DFT results

According to PET-MAD-S 1.6 (machine-learned potential), Mg2TiSnO6 in No. 146 (-2.4% biaxial strain in the (10-10) plane) has a volume per atom of 10 Å³ per atom.
At the SevenNet-l3i5 (machine-learned potential) level, CoNiGe4 in No. 166 (+0.5% uniaxial strain along [0001]) shows a volume per atom of 15 Å³ per atom.
At the PBE level, Li4CaB2O6 in No. 58 (-1.5% biaxial strain in the (100) plane) shows a volume per atom of 10 Å³ per atom.
According to r²SCAN+rVV10, B2 RuAl in Pm-3m has a volume per atom of 13 Å³ per atom. In the lab, it shows a volume of 13.39 Å³/atom (diffraction).
At the rev-vdW-DF2 level, Sc2Ge2Te5 in P-3m1 (+1.6% biaxial strain in the (10-10) plane) shows a volume per atom of 29 Å³ per atom.
At the rigid-ion Morse (force field) level, GeSiO4 in No. 5 (-0.75% biaxial strain in the (001) plane) shows a volume per atom of 17 Å³ per atom.
At the PET-OMat-S (machine-learned potential) level, InNiBr3 in No. 62 shows a volume per atom of 27 Å³ per atom.
According to r²SCAN+D3(BJ), Hf2ZrS3Se3 in No. 156 (-1.5% biaxial strain in the (0001) plane) has a volume per atom of 23 Å³ per atom.
At the SevenNet-0 (machine-learned potential) level, PrN in Fm-3m shows a volume per atom of 18 Å³ per atom. Experimentally, it has a volume of 16.93 Å³/atom (diffraction).
According to CHGNet 0.3.0 (machine-learned potential), vanadium pentoxide in No. 139 has a volume per atom of 16 Å³ per atom. Measurements on V2O5 (Pmmn) find a volume of 12.91 Å³/atom (diffraction).
According to PET-MAD-S 1.6 (machine-learned potential), Ga3Al2N2Sb3 in No. 44 has a volume per atom of 20 Å³ per atom.
According to PBE, LiCr2InF8 in No. 97 (-2.4% biaxial strain in the (001) plane) has a volume per atom of 12 Å³ per atom.
At the TPSS level, YNbO4 in P21 (-2% biaxial strain in the (001) plane) shows a volume per atom of 12 Å³ per atom. In the lab, unstrained YNbO4 (C2/c) shows a volume of 12.22 Å³/atom (diffraction).
According to r²SCAN, SnSi3O8 in No. 10 (-1.5% uniaxial strain along [001]) has a volume per atom of 9 Å³ per atom.
At the revTPSS level, aluminum antimonide in No. 166 (at 2 GPa) shows a volume per atom of 21 Å³ per atom. Experimentally, AlSb (F-43m) at ambient pressure has a volume of 28.86 Å³/atom (diffraction).
According to PBE, spinel GeFe2O4 (spins ferromagnetic) has a volume per atom of 11 Å³ per atom. When GeFe2O4 (Fd-3m) is measured, the volume is 10.63 Å³/atom (diffraction).
According to PET-MAD-S 1.6 (machine-learned potential), BaHg2Si2Se7 in No. 7 (+2% biaxial strain in the (001) plane) has a volume per atom of 31 Å³ per atom.
According to PBE+D3(BJ), ZnCdAl in No. 99 has a volume per atom of 18 Å³ per atom.
At the PBE level, GeSi2O6 in No. 5 shows a volume per atom of 14 Å³ per atom.
According to MACE-MPA-0 (machine-learned potential), SrFe2HfO6 in R3 (+2% biaxial strain in the (0001) plane) has a volume per atom of 13 Å³ per atom.
At the r²SCAN level, carbon dioxide-V shows a volume per atom of 8 Å³ per atom. When CO2 (Pa-3) is measured, the volume is 14.82 Å³/atom (150 K, diffraction).
According to PET-OMat-S (machine-learned potential), W3NbSi8 in C2/m has a volume per atom of 14 Å³ per atom.
According to PBEsol, In4B4As3Sb5 in No. 25 has a volume per atom of 23 Å³ per atom.
At the PBEsol level, Cs2LiSbI6 in Fm-3m (-1.5% biaxial strain in the (001) plane) shows a volume per atom of 40 Å³ per atom.
According to PET-OMat-S (machine-learned potential), AgCuPt in No. 156 has a volume per atom of 15 Å³ per atom.
According to rev-vdW-DF2, nickel bromide in No. 136 (remark: doubtful: a missing or small moment may come from starting with too little spin, or none) has a volume per atom of 22 Å³ per atom. Experiment gives NiBr2 (R-3m) a volume of 24.21 Å³/atom (diffraction).
According to PBEsol, Zr2V3Ni in No. 166 has a volume per atom of 15 Å³ per atom.
According to PET-OMAD-S+D3(BJ) (machine-learned potential), In6AlBN2P6 in No. 44 (+2.25% uniaxial strain along [010]) has a volume per atom of 20 Å³ per atom.
At the Stillinger-Weber (force field) level, Hg3SSeTe in Imm2 shows a volume per atom of 29 Å³ per atom.
According to PET-OMat-S (machine-learned potential), Ce2Co2AlAs in No. 99 has a volume per atom of 20 Å³ per atom.
At the PBEsol level, CdCuSSe in Pmm2 shows a volume per atom of 22 Å³ per atom.
According to PET-OMAD-S (machine-learned potential), PtPdSi2 in No. 31 has a volume per atom of 15 Å³ per atom.